Calculated properties

Crystal & Space group & Case & Functional & Remark & Result & expt. \\
\hline
NbV$_{2}$C$_{2}$ & R-3m & - & HSE06 & - & bulk modulus 265 GPa & - \\
LiRhS$_{2}$ & P-3m1 & - & HSE06 & - & calculated smallest direct gap 2.150 eV & - \\
Al3P2Sb & I-4m2 & +2% uniaxial strain along [001], other dimensions held & PBEsol & - & energy relative to the unstrained cell 2.913 meV/atom; uniaxial stress, positive in tension 2.073 GPa & - \\
In$_{7}$PAs$_{6}$ & R3m & -1% strain applied along the [11-20] axis & HISS & - & calculated smallest direct gap 0.896 eV; energy relative to the unstrained cell 0.798 meV/atom; uniaxial stress, positive in tension -0.939 GPa & - \\
Hg$_{3}$STe$_{2}$ & Imm2 & - & HSE06 & - & lowest optical phonon at the zone centre (negative if imaginary) 22.45 cm⁻¹ & - \\
BaCu$_{2}$As$_{2}$ & P4/nmm & - & LDA & - & volume 18.7 Å³/atom & - \\
Nb$_{2}$Cu$_{3}$ & Immm & - & LDA & - & density of states within about 0.2 eV of the Fermi level 0.724 states/eV per atom & - \\
AlNbO4 & I-4m2 & started as I-4m2 & RS-DDH & - & calculated smallest direct gap 3.770 eV & - \\
In3AlSe6 & R3 & +1.5% biaxial strain in the (0001) plane, other dimensions held & SevenNet-0 (machine-learned potential) & without LO-TO splitting & highest zone-center phonon frequency 222 cm-1 & - \\
Cs2ZnGeTe4 & I-42m & on the lattice of Cs2ZnSnTe4 & PBEsol & - & calculated band gap 0.56 eV & - \\
Ag2ScGaSe2Te2 & C2 & - & HSE06 & - & volume 29.4 Å³/atom & - \\
CuAl$_{2}$AsS$_{2}$ & I-4m2 & - & WC & - & lowest optical phonon at the zone centre (negative if imaginary) 73.35 cm⁻¹ & - \\
Ba$_{2}$Sr$_{2}$CaO$_{5}$ & Cm & - & HSEsol+SOC & doubtful & hole mass (harmonic mean over directions) 0.924 m_e & - \\
V3Nb3Pt2 & R32 & - & LAK & doubtful: it includes the strain energy of another functional's geometry & formation energy -0.44 eV/atom & - \\
NiSe & Fm-3m & - & LDA & - & density of states within about 0.4 eV of the Fermi level 0.730 states/eV per atom; highest zone-centre vibration of the computed cell 189.1 cm⁻¹ & - \\
open-framework Si (Si24) & Cmcm & +2.25% shear strain between [010] and [001] & PBEsol & - & lowest optical phonon at the zone centre (negative if imaginary) 54.76 cm⁻¹ & - \\
BaZnGeSi$_{2}$ & I-4m2 & - & PBEsol & - & formation energy -0.27 eV/atom & - \\
CuRhF$_{4}$ & Cmmm & - & r²SCAN+D3(BJ) & - & density 5.608 g/cm³; mean distance to the nearest neighbour 1.986 Å; lattice constant a 6.528 Å; lattice constant b 6.629 Å; lattice constant c 3.317 Å; mean distance from the Cu site to its 6 nearest neighbours 2.068 Å & - \\
In$_{2}$AlSb$_{3}$ & P3m1 & - & HSE12 & - & volume 32.9 Å³/atom & - \\
Ca$_{2}$IrPdZn & Cm & - & PET-OMAD-S (machine-learned potential) & - & volume 20.1 Å³/atom & - \\
MgHgSn$_{2}$P$_{4}$ & I-4 & - & PET-OMAD-S (machine-learned potential) & - & lowest optical phonon at the zone centre (negative if imaginary) 53.99 cm⁻¹; mean lattice thermal conductivity at 300 K 5.058 W/(m K); lattice thermal conductivity across the c axis at 300 K 5.330 W/(m K); lattice thermal conductivity along the c axis at 300 K 4.515 W/(m K); mean lattice thermal conductivity at 300 K with a single isotope of each element 5.197 W/(m K) & - \\
NbNi$_{3}$ & Fmmm & - & r2SCAN & - & volume 12.1 Å³/atom & NbNi3 (Pmmn): volume = 12.32 Å³/atom (diffraction) \\
Lu$_{3}$RhNi$_{2}$ & P4/mmm & - & HSE06 & - & calculated band gap 0.00 eV & - \\
MnCo$_{3}$Ga$_{4}$ & P4/mmm & +2% strain applied along the [001] axis & r2SCAN & - & lowest optical phonon at the zone centre (negative if imaginary) 86.76 cm⁻¹ & - \\